Simulation summary

formula & symmetry & case & functional & remark & top optical phonon [cm⁻¹] & expt. \\
\hline
Sn2PtBa & R-3m & - & r²SCAN & without LO-TO splitting & 149 & - \\
CaFe3ZnAl & P2/m & - & PET-OMat-S (machine-learned potential) & without LO-TO splitting & 350 & - \\
BaSrIn & F-43m & - & AM05 & without LO-TO splitting & 92 & - \\
SrSbAsO6 & P312 & - & PET-OMAD-S+D3(BJ) (machine-learned potential) & without LO-TO splitting & 685 & - \\
LaSbS2F2 & Pmn21 & - & rVV10 & without LO-TO splitting & 354 & - \\
rocksalt SnSe & - & -4.5% strain applied along the [111] axis & PBEsol & without LO-TO splitting & 68 & - \\
Ga3Y6Zn2Si & I4mm & - & PBEsol & without LO-TO splitting & 251 & - \\
V2Co3O8 & P-1 & - & CHGNet 0.3.0 (machine-learned potential) & without LO-TO splitting & 756 & - \\
Rb2ZnGeS4 & I-42m & on the lattice of Rb2ZnGeSe4 & r²SCAN & without LO-TO splitting & 374 & - \\
In3Ga5P2As6 & R3m & +1.6% biaxial strain in the (0001) plane, other dimensions held & PBEsol & without LO-TO splitting & 340 & - \\
beta-As2Te3 & - & - & BEEF-vdW & without LO-TO splitting & 193 & highest zone-centre phonon = 198.3 cm⁻¹ (powder, 295 K, Raman scattering) \\
B1 ScSe & - & - & LDA & without LO-TO splitting & 257 & - \\
Ba2ZrPdO6 & Fm-3m & - & PBEsol & without LO-TO splitting & 755 & - \\
InSrNaF6 & P312 & - & r²SCAN & without LO-TO splitting & 498 & - \\
Zn4SeS3Br4 & P1 & - & PET-MAD-S 1.6+D3(BJ) (machine-learned potential) & without LO-TO splitting & 453 & - \\
CdB2PbO6 & R-3 & - & PBEsol & without LO-TO splitting & 1209 & - \\
LiLa2CuO2S2 & P-4m2 & +1.6% biaxial strain in the (100) plane & PBEsol & without LO-TO splitting & 476 & - \\
Cu2VTeS3 & Cm & +1.5% biaxial strain in the (001) plane & rVV10 & without LO-TO splitting & 442 & - \\
ZnLiZrSc & P4mm & - & PBEsol & without LO-TO splitting & 373 & - \\
Nb2S & P4/nmm & +1% strain applied along the [110] axis & rVV10 & without LO-TO splitting & 300 & - \\
Ir3V & P63/mmc & - & PET-OMat-S (machine-learned potential) & without LO-TO splitting & 242 & - \\
Na3Ag2AuF6 & C2/m & -0.8% biaxial strain in the (001) plane & r²SCAN & without LO-TO splitting & 516 & - \\
ordered Hg0.4Zn0.6S0.4Se0.6 & R3m & - & PBEsol & without LO-TO splitting & 318 & - \\
scheelite-type WBaO4 & I41/a & starting from the I41/a structure & PBEsol & without LO-TO splitting & 916 & highest zone-centre phonon = 926 cm⁻¹ (scheelite, single crystal, 300 K, Raman scattering) \\
GaAlSb2 & P21/m & - & r²SCAN & without LO-TO splitting & 330 & - \\
TiRb2Cl4Br2 & I4/mmm & - & r²SCAN & without LO-TO splitting & 333 & - \\
TaNbPt2Pd8 & C2/m & - & CHGNet 0.3.0 (machine-learned potential) & without LO-TO splitting & 147 & - \\
SrTeO4 & R-3m & - & r²SCAN & without LO-TO splitting & 717 & - \\
AuZnPd2Sc2 & Amm2 & - & r²SCAN & without LO-TO splitting & 257 & - \\
GaCu4La & Cmmm & - & PET-OMAD-S (machine-learned potential) & without LO-TO splitting & 224 & - \\
ordered ZnS0.75Te0.25 & R3m & - & PBEsol & without LO-TO splitting & 333 & - \\
Sn2CuSb & R3m & - & PBEsol & without LO-TO splitting & 168 & - \\